Computed values

r2SCAN meta-GGA predicts that Cl4FeLi2 in Cmmm has a formation energy of -1.7 eV/atom.
r2SCAN+rVV10 gives PtTe in R-3m a formation energy of -0.3 eV/atom.
r2SCAN meta-GGA predicts that Lu6Sb2V in P-62m has a formation energy of -0.6 eV/atom.
r2SCAN+rVV10 gives As6Ru5Ti6 in Amm2 a formation energy of -0.8 eV/atom.
r2SCAN+rVV10 predicts that Cs2HgO4Si in I-4 has a formation energy of -2.0 eV/atom.
r2SCAN+U gives FeO4U in I41/amd a formation energy of -2.8 eV/atom. Experiment gives FeO4U (Pbcn) a formation enthalpy of -1600 kJ/mol, or -2.763 eV/atom (powder, oxide melt solution calorimetry).
r2SCAN meta-GGA predicts that IrPtSi2U in P4/nmm has a formation energy of -1.0 eV/atom.
r2SCAN+U predicts that Na3NiO4 in P2/c has a formation energy of -1.2 eV/atom.
HSE06 hybrid DFT predicts that Mo4O49P8Zr8 in P1 has a formation energy of -2.7 eV/atom.
r2SCAN+U gives MgNiO6Ti2 in R3 a formation energy of -2.9 eV/atom.
optB86b-vdW gives BiLuPoSe2 in R3m a formation energy of -1.0 eV/atom.
r2SCAN meta-GGA gives Br8Li2Ti3 in P3m1 a formation energy of -1.4 eV/atom.
r2SCAN+rVV10 gives PBr2Cl in P-1 a formation energy of -0.5 eV/atom.
r2SCAN meta-GGA predicts that BaAg2SnSe4 in P2/c has a formation energy of -0.7 eV/atom.
r2SCAN+rVV10 gives Mn2CrTi2N5 in R3m a formation energy of -1.2 eV/atom.
r2SCAN+rVV10 gives Ni2SiTa3 in Fd-3m a formation energy of -0.4 eV/atom.
r2SCAN meta-GGA gives Ca2ReMnH6 in Fm-3m a formation energy of -0.3 eV/atom.
HSE06 hybrid DFT predicts that Se4TaTl3 in I-43m has a formation energy of -0.7 eV/atom.
DFT (PBE) gives LaS8Sc6 in R-3 a formation energy of -1.7 eV/atom.
HSE06 hybrid DFT gives NaSeTeY in P21/m a formation energy of -1.7 eV/atom.
r2SCAN+rVV10 gives GeTe3Tl in R-3 a formation energy of -0.1 eV/atom.
r2SCAN meta-GGA predicts that NaO6Tc2Y in P21/m has a formation energy of -2.3 eV/atom.
r2SCAN meta-GGA predicts that LiN2V in Pna21 has a formation energy of -1.0 eV/atom.
r2SCAN meta-GGA gives F6Mg2V in P42/mnm a formation energy of -3.6 eV/atom.
r2SCAN+rVV10 predicts that Rb3Sb7 in R-3 has a formation energy of -0.3 eV/atom.
DFT (PBE) predicts that DyInRh in P-62m has a formation energy of -0.7 eV/atom.
r2SCAN meta-GGA gives RhSc2 in I4/mcm a formation energy of -0.7 eV/atom.
r2SCAN+U predicts that CsMnO4Te in C2/m has a formation energy of -1.7 eV/atom.
r2SCAN+U gives Fe2Li5O7 in P-1 a formation energy of -1.8 eV/atom.
r2SCAN+rVV10 predicts that CrSe in P42/mmc has a formation energy of -0.5 eV/atom.
r2SCAN+rVV10 predicts that Li2MnF5 in P-1 has a formation energy of -3.0 eV/atom.
r2SCAN+U gives Cu3O6U in R-3 a formation energy of -1.6 eV/atom.